First-principles data

r²SCAN+D3(BJ) predicts that a 2D sheet of SnHgSe$_{2}$ [R3m, #160] (1 layer thick) (remark: doubtful) has an ionization energy of 4.87 eV.

r2SCAN predicts that PrZn3P3 [P63/mmc] (remark: doubtful: the cells may be in different spin or electronic states, so their differences needn't come from the stated change) has a density of states within about 0.4 eV of the Fermi level of 0.431 states/eV per atom, a spin polarisation near the Fermi level of 86.49 % and a largest spin moment on one atom of 2.059 μB.

r²SCANh+SOC gives Cu$_{3}$AsS$_{4}$ [Pmn2$_{1}$, #31] a computed gap between filled and empty levels of 0.970 eV.

PBEsol0 gives α-manganese sulphate a largest spin moment on one atom of 4.616 μB. When it is measured, the ordered moment is 4.8 μB (for Mn, 4.2 K, neutron powder diffraction).

PBEsol gives AgBC$_{4}$PN$_{3}$ [R3m, #160] a bulk modulus of 42 GPa.

HSE06 predicts that the (10$\bar{1}$1) La$_{2}$PtAl$_{6}$Si$_{4}$ surface [R$\bar{3}$m, #166] (slab thickness = 3.6 Å) has a computed band gap of 0.00 eV.

r2SCAN gives the (110) Sc$_{4}$O surface [Cmce, #64] (slab thickness = 8.4 Å) a density of states within about 0.2 eV of the Fermi level of 1.443 states/eV per atom.

HISS predicts that neutral interstitial F in Ba$_{2}$CuWO$_{6}$ [I4/mmm, #139] (supercell of 30 atoms) (remark: doubtful) has a computed widest gap near the Fermi level of 0.666 eV.

LDA gives the (110) Rb$_{2}$HgO$_{2}$ surface [I4/mmm, #139] (slab thickness = 8.7 Å) (remark: doubtful: it includes the strain energy of another functional's geometry) a surface energy of 0.26 J/m2.

r2SCAN predicts that calcium zirconium oxide [Cmcm, #63] has a mean electron effective mass of 0.81 m_e.

PBEsol predicts that the (111) surface of L12 Fe3Ni [Pm-3m] (8.0 Å film) has a spin polarisation near the Fermi level of -37.58 % and a largest spin moment on one atom of 2.637 μB.

r²SCAN+D3(BJ) predicts that a neutral S vacancy (site 6 of 6) in Zn7S6Te [R3m] (42-atom cell, from the pure elements) has a formation energy of 4.07 eV.

HSE06 gives the (001) orthorhombic erbium manganite surface (slab thickness = 5.2 Å) a largest spin moment on one atom of 3.675 μB.

rVV10 predicts that Ga substituting for In in beta-indium(II) selenide [P6$_{3}$/mmc, #194] (substituted fraction x = 1/16) has a substitution energy of -0.05 eV.

r2SCAN gives a neutral Mo vacancy in W5Mo3 [R32] (32-atom cell) a mean outward shift of the defect site's first shell of neighbours of -0.030 Å and a largest shift of a host atom of 0.093 Å.

PBEsol gives the (110) surface of GaTaO4 [C2/m] (7.2 Å film) a computed band gap of 3.71 eV. Experimentally, bulk GaTaO4 (P2/c) has a band gap of 4.61 eV (powder, diffuse reflectance).